| compound | space group | system | lab value | theory | remark | result |
|---|---|---|---|---|---|---|
| trigonal VNbTaN3 | P3m1 | - | - | revPBE | doubtful | DOS within ~0.2 eV of EF 0.109 states/eV per atom |
| CaMgCo2Al8 | Cmmm | -1% biaxial strain in the (001) plane | - | DFT (r2SCAN) | - | calculated band-gap energy 0.00 eV |
| cubic FeK3F6 | Fm-3m | - | - | DFT (r2SCAN) | - | largest local magnetic moment (spin contribution) 4.290 μ_B |
| HfTi3O8 | Cm | -0.75% biaxial strain in the (001) plane | - | DFT-PBE | - | harmonic mean of the directional hole effective masses 1.479 m₀; ΔE vs. the undeformed cell 1.135 meV/atom; mean in-plane stress (negative in compression) -1.845 GPa |
| trigonal WHfC | P3m1 | - | - | DFT-PBEsol | - | ΘD (elastic) 384.9 K |
| Li3VO4 | Pmn21 | - | optical gap = 3.87 eV (single crystal, UV-visible transmission edge) | PBEsol+D3(BJ) | - | calculated Eg^dir 4.084 eV |
| hexagonal NiPtSi | P63/mmc | - | - | PET-OMat-S (machine-learned potential) | without LO-TO splitting | ω_max(Γ) 369 cm^-1 |
| Co3NiSi4 | R3 | +2.4% uniaxial strain along [0001], other dimensions held | - | DFT (LDA) | - | mean NN distance 2.301 Å; shortest Ni–X distance (X in the first shell) 2.316 Å; maximum distance from Ni to its first-shell neighbors 2.717 Å |
| tetragonal TaKO2S | P4/mmm | at p = 20 GPa | - | GW (G₀W₀@PBE) | - | calculated Eg^dir 1.954 eV |
| Ta2O5 | Pmm2 | -1% uniaxial strain along [100] | unstrained Ta2O5 (Pmmm): volume = 12.73 Å³/atom (diffraction) | MACE-MPA-0 (machine-learned potential) | - | V/N 12.7 Å³/atom |
| rhombohedral AlCo | R-3m | - | AlCo (cubic, Pm-3m): formation enthalpy = -0.5726 eV/atom (298 K) | DFT (r2SCAN) | doubtful: it includes the strain energy of another functional's geometry | ΔEf -0.18 eV per atom |
| trigonal ordered W0.5Mo0.5Se1.5Te0.5 | P3m1 | uniaxial strain ε = -1.5% along [1-100] | - | rev-vdW-DF2 | - | V/N 21.5 Å³/atom |